First-principles data

According to DFT-r2SCAN, VMnGa (I4mm) (-0.75% uniaxial strain along [001]) has a mean transverse strain of 0.224 %.

At the DFT-HSE06 level, AgCuTl2S4 (I-42m) ((001) in-plane biaxial strain of +3.6%, no out-of-plane cell relaxation) shows an energy relative to the unstrained cell of 22.55 meV/atom and a mean in-plane stress, positive in tension of 3.869 GPa.

According to r²SCAN+SOC, L12 Fe3Ga ((001) biaxial strain, ε = +1%) has a density of states within about 0.2 eV of the Fermi level of 0.400 states/eV per atom, a largest spin moment on one atom of 2.564 μB and a largest orbital moment on one atom, in size of 0.051 μB. In experiments on unstrained Fe3Ga (Fm-3m), the ordered moment is 1.7 μB (for Fe).

According to DFT-r2SCAN, Cd3ZnS3Te (Pm) ((010) biaxial strain, ε = +1%) has an energy relative to the unstrained cell of 1.412 meV/atom and a mean in-plane stress, positive in tension of 0.869 GPa.

According to DFT-r2SCAN, Li2AlGaS3Se (P1) has a calculated band gap of 3.79 eV.

According to r²SCAN+SOC, NiRu (P4/mmm) has a density of states within about 0.2 eV of the Fermi level of 1.176 states/eV per atom.

According to HISS, La4Ga2Si3Ge3 (C2) has a volume of 22.6 Å³/atom.

At the DFT-HSE06 level, CdAl2 (Fm-3m) (remark: without LO-TO splitting) shows a highest zone-center phonon frequency of 209 cm-1.

According to DFT-HSE06, Ti6Nb2CN (Fm-3m) has a volume of 14.6 Å³/atom.

According to PET-OMAD-S (machine-learned potential), Cd2ZnS2Se (Imm2) has a formation energy of -0.66 eV/atom.

At the rVV10 level, Cu2TlBSe4 (I-4) shows a volume of 22.2 Å³/atom.

At the DFT-HSE06 level, Ca6MgCd3Al2 (I4mm) shows a density of states within about 0.4 eV of the Fermi level of 0.496 states/eV per atom.

According to vdW-DF2, FeIr7 (Fm-3m) (remark: not the ground state) has a spin polarisation near the Fermi level of 17.41 % and a largest spin moment on one atom of 2.918 μB.

At the DFT-r2SCAN level, Be4CdS5 (I-4m2) shows a lowest optical phonon at the zone centre (negative if imaginary) of 65.42 cm⁻¹, a mean lattice thermal conductivity at 300 K of 19.57 W/(m K), a lattice thermal conductivity across the c axis at 300 K of 25.34 W/(m K) and a mean lattice thermal conductivity at 300 K with a single isotope of each element of 20.31 W/(m K).

At the BEEF-vdW level, Ru3Ni2Al5 (P2/m) shows a formation energy of -0.73 eV/atom.

According to DFT-PBEsol, GaAl4P3As2 (R3m) has a hole mass (harmonic mean over directions) of 0.264 m_e.

At the DFT-r2SCAN level, ordered Ga0.2Al0.8As (Cm) shows a hole mass (harmonic mean over directions) of 0.240 m_e.

According to DFT-PBEsol, AgPN2 (I-42d) (at 8 GPa) has a calculated band gap of 2.10 eV.

At the DFT-PBEsol level, HfTa2W3 (Cmm2) shows a formation energy of 0.05 eV/atom.

At the DFT-HSE06 level, Cu3O (P-31m) (remark: doubtful) shows a calculated band gap of 0.34 eV.

At the DFT-r2SCAN level, ordered In0.5Al0.5N (R3m) ((10-10) biaxial strain, ε = +1.6%) shows a calculated smallest direct gap of 1.044 eV. Experiment gives In0.5Al0.5N (alloy, wurtzite, P63mc) an optical gap of 2.56 eV (film, sputtered on sapphire, degenerate n-type 10^20-10^21 cm-3, Burstein-Moss shifted).

At the PET-OMat-S (machine-learned potential) level, HfSnS4 (I-4) shows a formation energy of -0.78 eV/atom.

At the DFT-r2SCAN level, In2Al2NSb3 (Pmm2) shows a volume of 25.9 Å³/atom.

At the HISS level, TaGa2Al3 (P-4m2) shows a calculated band gap of 0.00 eV.